Computed values

* ScCu2InS4 (I-4), +1.5% biaxial strain in the (100) plane, other dimensions held: PBEsol calculated bandgap 1.1 eV
* stannite Cu2CdSnSe4 (I-42m): PBEsol enthalpy of formation -0.3 eV per atom
* Ti3IrSi4 (Pm), -1.5% uniaxial strain along [100]: r2SCAN first-shell Si bond distance (max.) 2.711 Å, ⟨ε⊥⟩ 0.487 %
* InS, sheet, -1.2% uniaxial strain along a shortest lattice vector: PBE+D3(BJ)+SOC E_vac − E_VBM 6.3 eV
* MgSiAs2O8 (Amm2), +2% uniaxial strain along [010]: PET-MAD-S 1.6 (machine-learned potential) V/N 11 Å^3/atom
* 21R-silicon carbide (R3m), +3% [1-100] uniaxial strain: PBEsol V/N 11 Å^3/atom; vs expt.: unstrained SiC (P3m1): volume = 10.33 Å³/atom (diffraction)
* FeNiF4 (Cmmm): LAK magnetization M 1.0 μB per atom
* Pb2ZrHfO6 (P4/mmm), on the lattice of Pb2ZrTiO6: PBE calculated smallest direct gap 2.360 eV
* WMo2Al (Ama2): r2SCAN V/N 15 Å^3/atom
* BiSbS3, sheet, -1.5% uniaxial strain in its plane, at right angles to a shortest lattice vector: PBE calculated smallest direct gap 1.262 eV
* Sn2GeC (P3m1): WC V/N 22 Å^3/atom
* Ga2AlP3 (C222): PBEsol (remark: doubtful: it includes the strain energy of another functional's geometry) enthalpy of formation -0.4 eV per atom
* InGaO3 (Cm), -1.6% [001] uniaxial strain: r2SCAN calculated smallest direct gap 2.038 eV; vs expt.: unstrained InGaO3 (β-Ga2O3 type, C2/m): band gap = 3.3 eV (approximate)
* HgZnSSe (P3m1), -0.5% biaxial strain in the (11-20) plane: Stillinger-Weber (force field) elastic strain energy 0.391 meV atom⁻¹, mean in-plane normal stress in the tension-positive convention -0.532 GPa
* GeSi5 (I-4m2): PET-MAD-S 1.6 (machine-learned potential) (remark: without LO-TO splitting) highest-frequency Γ mode without LO–TO splitting 498 cm⁻¹
* SrTaSbO6 (F-43m): PBEsol mass density 6.614 g cm⁻³, mean NN distance 2.057 Å, length of lattice vector a 7.875 Å, average nearest-neighbor distance at the 12-coordinate Sr site 2.784 Å
* B2 MgAu (Pm-3m), at 12 GPa: LDA density of states within about 0.2 eV of the Fermi energy 0.250 states/eV per atom, mean Fermi velocity ⟨vF⟩ 13.24 10⁵ m/s
* Ni3Cu3Sn2 (Pmm2): PBEsol density of states within about 0.2 eV of the Fermi energy 0.508 states/eV per atom
* LaGdO2Se (P3m1): MACE-MPA-0 (machine-learned potential) shear modulus (VRH average) 49.72 GPa, Young's modulus E in the Hill approximation 128.0 GPa, elastic tensor component C11 152.1 GPa, elastic tensor component C12 69.27 GPa, elastic tensor component C13 69.40 GPa, elastic tensor component C33 183.2 GPa
* Y3Pd4 (R-3), +4.5% [0001] uniaxial strain: r2SCAN density of states within about 0.4 eV of the Fermi energy 0.499 states/eV per atom, elastic strain energy 11.06 meV atom⁻¹, uniaxial stress σ (positive in tension) 3.692 GPa
* CrFeB8 (P2/m), -1.5% [100] uniaxial strain: PBEsol (remark: doubtful) density of states within about 0.2 eV of the Fermi energy 0.172 states/eV per atom
* Ba2YNbO6 (Fm-3m), -0.75% biaxial strain in the (001) plane: PET-MAD-S 1.6 (machine-learned potential) elastic strain energy 1.753 meV atom⁻¹, mean in-plane normal stress in the tension-positive convention -2.494 GPa
* Hf3NbS8 (P2/m), +3% uniaxial strain along [010]: LDA (remark: doubtful) density of states within about 0.4 eV of the Fermi energy 0.272 states/eV per atom
* sodium sulfide (P6_3/mmc), under an applied pressure of 2 GPa: GW (G0W0@PBE) calculated bandgap 3.4 eV